crystal & space group & system & functional & theoretical band gap [eV] & expt. \\
\hline
iron monosilicide & - & slab cut parallel to the (10-10) plane, about 7 Å thick, with Pb for the outermost Si & vdW-DF-cx & 0.00 & - \\
zinc-blende BeS & F-43m & (110) surface, 5.2 Å film & GGA-PBE & 2.22 & bulk BeS (F-43m): band gap = 5.5 eV \\
1T-hafnium diselenide & - & 2D sheet, 2 layers & WC & 0.41 & HfSe2 (P-3m1): band gap = 1.13 eV (n-type) \\
InMo3Se3 (0001) & P6_3/m, #176 & 6.7 Å film & r²SCAN & 0.00 & bulk InMo3Se3 (P63/m): band gap = 0 eV (a metal, no gap) \\
ordered Mg0.75Zn0.25S & Cm, #8 & - & HSE06@PBE & 3.97 & - \\
B1 zinc oxide & - & - & HSE06@PBE & 2.72 & ZnO (phase not stated): band gap = 3.37 eV (bulk literature value) \\
beta-Sn3N4 & P63/m & (0001) surface, 8.6 Å film & HSE & 0.99 & bulk Sn3N4 (Fd-3m): band gap = 1.6 eV (powder, soft X-ray absorption and emission spectroscopy) \\
HfZrN2 & P-6m2 & (11-20) surface, 6.3 Å film & vdW-DF-cx & 0.00 & - \\